Simulation summary

Formula; Space group; System; experiment; Functional; Remark; Result
InAlN2; P3m1; -1% biaxial strain in the (11-20) plane; -; DFT-PBEsol; -; V/N 12.8 A^3/atom
InAlO3; R3c, no. 161; -; -; hybrid DFT (HSE06); -; calculated band gap 3.86 eV
Al2PAs; Cm, no. 8; -; -; DFT-PBE; -; "harmonic average of the effective mass of holes over crystal directions 0.292 m0; isotropic shear modulus μ (Hill approximation) 43.35 GPa; Young's modulus E in the Hill approximation 109.0 GPa"
rock-salt VN; -; -; VN (Fm-3m): C12 135 GPa (film, line-focus acoustic microscopy), C44 133 GPa (film, line-focus acoustic microscopy); DFT (r2SCAN); -; "density of states within about 0.2 eV of the Fermi energy 0.813 states/eV per atom; average vF 4.333 10⁵ m/s; elastic stiffness c12 178.0 GPa; elastic stiffness c44 143.5 GPa"
Hf3S4Se2; P-3m1, no. 164; P-3m1 order with 17% unlike pairs; -; HSE06@PBE; -; calculated band gap 0.88 eV
zinc-blende AlSb; -; -; volume 28.86 Å³/atom (diffraction); DFT (LDA); -; V/N 28.7 A^3/atom
MnCd; Pm-3m, no. 221; -; -; DFT-PBE; not the ground state; "elastic stiffness c12 70.99 GPa; elastic stiffness c44 67.24 GPa; max. atomic spin moment ms 3.591 μ_B; Poisson's ratio (Hill) 0.354"
wurtzite-derived ZnSiN2; -; -1.5% uniaxial strain along [010]; -; DFT-PBE; -; "maximum first-shell bond length around silicon 1.762 Å; mean transverse strain ε_trans 0.373 %"
Pb7S5Te2; C2/m; +1.5% uniaxial strain along [010]; -; DFT-PBEsol; -; V/N 27.9 A^3/atom
hexagonal CrSi2; -; -; volume 12.02 Å³/atom (diffraction); SevenNet-0 (machine-learned potential); -; V/N 11.9 A^3/atom
MgSnP2; R3m, no. 160; -; -; hybrid DFT (HSE06); -; calculated band gap 0.44 eV
Cu2CdTiS4; I-42m, no. 121; -2.25% biaxial strain in the (110) plane; -; DFT-PBE; without LO-TO splitting; maximum zone-center phonon frequency (no LO-TO splitting) 411 cm-1
Ag3Sb; P-6m2, no. 187; +2% biaxial strain in the (0001) plane; -; DFT-PBEsol; doubtful; "density of states within about 0.2 eV of the Fermi energy 0.370 states/eV per atom; average vF 9.200 10⁵ m/s"
Ta3Nb5N8; P3m1, no. 156; -2.4% biaxial strain in the (0001) plane; -; DFT (r2SCAN); -; "lattice parameter a 2.877 Å; unit-cell edge length c 23.26 Å; mass per unit volume 11.15 g cm⁻³; mean nearest-neighbour (NN) spacing 2.205 Å; shortest bond length from Ta to its first coordination sphere 2.201 Å; maximum first-shell bond length around tantalum 2.210 Å"
Ta3B2Si; P-3m1; -; -; DFT (LDA); -; V/N 13.2 A^3/atom
PtAu; P-6m2, no. 187; -; -; DFT (r2SCAN); -; "density of states within about 0.2 eV of the Fermi energy 0.489 states/eV per atom; average vF 7.509 10⁵ m/s"